Computed values

Al8Mn4Zr (I4/mmm, no. 139), Ga_{Al} (14-fold site), x_Ga = 12.5% by DFT-LDA => electronic DOS in a window of about ±0.4 eV centered on the Fermi energy 0.695 states/eV per atom
ordered HgS0.5Se0.5 (P3m1, no. 156), P_{Se} (site 2 of 3), substituted fraction x = 1/9 by DFT (PBE) => substitutional energy 1.27 eV
VReSe2S2, sheet by MS2 (remark: doubtful) => ionization energy 5.50 eV
SrRuO3 (I4/mcm) by hybrid DFT (HSE06) => calculated energy gap 0.00 eV; vs experiment: SrRuO3 (Pnma): band gap 0 eV (a metal, no gap)
ordered Mg0.6Zn0.4O (C2/m, no. 12), neutral V_{O} (next to 3 Mg and 3 Zn), 30-atom supercell, elemental reference states by SevenNet-0 (machine-learned potential) => formation energy 5.54 eV
Pb2Al2ZrCa (100) (I4mm, no. 107), slab thickness = 4.3 Å by DFT-LDA => γ_surf 1.03 J m-2
NaCrSe2 (R-3m) by DFT (PBEsol) => highest spin magnetic moment among all atomic sites 2.967 μ_B; vs experiment: ordered moment 2.3 μB (for Cr, neutron diffraction)
ZnGeN2 (11-20) (R3m, no. 160), slab thickness = 6.4 Å by hybrid DFT (HSE06) => calculated smallest valence-to-conduction band gap at the same k-point 1.713 eV; vs experiment: bulk ZnGeN2 (Pna21): band gap 3.42 eV (powder)
HfTi2CN2 (Imm2, no. 44) by DFT (r2SCAN) => cell volume per atom 10.5 A^3/atom
YNbV5Sn6 (Cmm2) by DFT (PBE) => formation energy per atom -0.23 eV/atom
La3LuTe12, sheet by DFT (PBE) => calculated energy gap 0.00 eV
zinc-blende SnC (110), slab thickness 3.6 Å, H-passivated by DFT (PBE) => ionization energy 4.91 eV
AlAs, (110) thin film, approximately 10 Å thick by DFT (PBE) => conduction band minimum below the vacuum level 4.51 eV
WSi3C4 (P3m1, no. 156) by SCAN (remark: doubtful: it includes the strain energy of another functional's geometry) => formation energy per atom -0.04 eV/atom
Ga (010) (Cmce, no. 64), slab thickness = 15.3 Å by DFT (PBEsol) => nearest-neighbor distance averaged over all atoms 2.574 Å, slab thickness d between the centres of the outermost atoms 13.43 Å, minimum distance between any two atoms 2.522 Å
SnHfO4 (100) (Cmmm, no. 65), slab thickness = 6.8 Å by DFT-LDA (remark: doubtful: it includes the strain energy of another functional's geometry) => γ_surf 1.13 J m-2
matlockite-type BaFI (P4/nmm), Br substituting for I, 1 in 8 by HSE06@PBE => calculated widest band gap in the vicinity of the Fermi level 5.071 eV, calculated highest occupied to lowest unoccupied eigenvalue gap 5.071 eV
Bi2S3 (R-3m, no. 166), Sb_{S} (3-fold site), x_Sb = 8.33% by r2SCAN+D3(BJ) => unit-cell edge length a 4.038 Å, lattice constant c 27.92 Å, average distance from the dopant site to its 3 nearest neighbors 2.992 Å, relative change in volume per atom 0.779 %
ThSiO4 (I41/amd), (110) surface, 10.1 Å film by DFT (r2SCAN) => conduction band minimum below the vacuum level 2.53 eV
Pt3IrSi4 (Pm, no. 6) by DFT (PBE) => unit-cell edge length a 5.542 Å, cell length b 3.619 Å, lattice constant c 6.020 Å
ordered Mg0.5Hg1.5SO (P3m1, no. 156) by DFT (PBEsol) => cell volume per atom 19.8 A^3/atom
Li2AuCd (Fm-3m) by DFT (r2SCAN) => electronic DOS in a window of about ±0.4 eV centered on the Fermi energy 0.284 states/eV per atom
AlCu3 (Pmmm, no. 47) by AM05 => electronic DOS in a window of about ±0.4 eV centered on the Fermi energy 0.284 states/eV per atom
BaSi2 (11-20) (P6/mmm, no. 191), slab thickness = 4.1 Å by PW91 => work function Φ 3.31 eV
YScAl2N4 (P2/m), Zn substituting for Al (site 1 of 2), 1 in 8 by mBJ (remark: doubtful: the moment doesn't fit the electron count, so bands are partly filled on this k-mesh) => net magnetic moment of the simulation cell (spin only) 0.880 μ_B, highest spin magnetic moment among all atomic sites 0.122 μ_B
PtHfS2Se2 (Pm, no. 6) by r2SCAN+D3(BJ) => formation energy per atom -1.02 eV/atom
K3TaO8 (I-42m), neutral O vacancy (5-fold site), 24-atom cell by hybrid DFT (HSE06) => calculated widest band gap in the vicinity of the Fermi level 5.438 eV, calculated highest occupied to lowest unoccupied eigenvalue gap 5.438 eV
AlGa2P2As (11-20) (P3m1, no. 156), slab thickness = 7.9 Å by r2SCAN+D3(BJ)-ATM (remark: doubtful: it includes the strain energy of another functional's geometry) => γ_surf 0.98 J m-2
Al3Ce (Pm-3m, no. 221) by PET-OMat-S (machine-learned potential) => cell volume per atom 20.5 A^3/atom
Ni3PtSi4 (Pmc21, no. 26) by DFT (PBE) => unit-cell edge length a 3.390 Å, cell length b 11.50 Å, lattice constant c 5.332 Å
MoCrC2 (P-3m1), (10-10) surface, 9.7 Å film by DFT (PBEsol) (remark: doubtful) => work function Φ 4.63 eV
SnO (Pmn21, no. 31), 2D sheet, 1-layer by optB88-vdW => ionization energy 5.41 eV; vs experiment: SnO (P4/nmm): ionisation energy 4.65 eV (film, p-type, measured in air, photoelectron spectroscopy in air)